Cs4BiSb3 (P21) by DFT-r2SCAN => theoretical band gap 0.73 eV
SrCaAgInAs2H2 (Pmna) by DFT-HSE06 => theoretical band gap 1.58 eV
CaMnGe (P4/nmm) by DFT-HSE06 => theoretical band gap 0.45 eV
Ba2SiSb4 (C2/m) by DFT-HSE06 (remark: without spin-orbit coupling) => theoretical band gap 0.06 eV
Sn2GeSi (P63mc) by DFT-HSE06 => theoretical band gap 0.42 eV
Be6Al6C3Se5S4 (P-4m2) by DFT-HSE06 => theoretical band gap 1.99 eV
SiSeS (Pmmn) by DFT-HSE06 => theoretical band gap 1.48 eV
Hg5CdS6 (C2) by DFT-HSE06 => theoretical band gap 2.52 eV
CaIr2P2 (P3221) by DFT-r2SCAN => theoretical band gap 0.48 eV
NaInSb3As (Pnma) by DFT-HSE06 => theoretical band gap 0.70 eV
MgSi2O5 (Cmme) by DFT-r2SCAN => theoretical band gap 5.65 eV
K4In4Ge19 (P-43n) by DFT-HSE06 => theoretical band gap 0.58 eV
AgZn2GaSe4 (I-4) by DD-RSH-CAM with spin-orbit coupling => theoretical band gap 1.97 eV
Cd2AsI (I-42d) by DFT-HSE06 => theoretical band gap 1.52 eV
Pd2B (Pnnm) by DFT-r2SCAN => theoretical band gap 0.00 eV
CuAsTeSe (Pnma) by HSE06+D3 => theoretical band gap 0.97 eV
Rb10Cu2Cd3Sn3Sb2 (Cmcm) by DFT-r2SCAN => theoretical band gap 0.53 eV
SrCuB3As (I4/mmm) by DFT-HSE06 => theoretical band gap 0.00 eV
Mg2CoH4 (Fd-3m) by DFT-r2SCAN => theoretical band gap 0.00 eV
HfGe (Cmcm) by DFT-r2SCAN => theoretical band gap 0.00 eV; vs experiment: HfGe (Pnma): band gap 0 eV (metallic, no gap)
CsKIn2Sb8 (Pmn21) by DFT-HSE06 => theoretical band gap 0.75 eV
TlScZr3Ti4O16 (P1), start: r²SCAN by GW (G₀W₀@r²SCAN) => theoretical band gap 6.08 eV
Ca3Ge2Cl12 (C2/m) by DFT-HSE06 => theoretical band gap 4.86 eV
chalcopyrite CuAlS2 by DD-r²SCANH with spin-orbit coupling => theoretical band gap 3.48 eV; vs experiment: band gap 3.49 eV (chalcopyrite)
Mg3SbAs (P3m1) by DFT-HSE06 => theoretical band gap 1.04 eV
SrOs3PtSb12 (R-3) by DFT-r2SCAN => theoretical band gap 0.34 eV
Mg2Ga2O5 (C2/m) by DFT-r2SCAN => theoretical band gap 2.96 eV
MoO2F (P4/mmm) by r²SCAN+U => theoretical band gap 0.00 eV
TaNbS4 (P-6m2) by vdW-DF-cx => theoretical band gap 0.00 eV
YSiHBrF3 (P2/m) by DD-r²SCANH with spin-orbit coupling => theoretical band gap 4.65 eV
wurtzite AgBr by an optimally tuned hybrid with spin-orbit coupling => theoretical band gap 3.60 eV; vs experiment: AgBr (Fm-3m): band gap 2.8 eV (probably from optical gap)
BiSbS4 (C2/m) by DFT-HSE06 => theoretical band gap 1.64 eV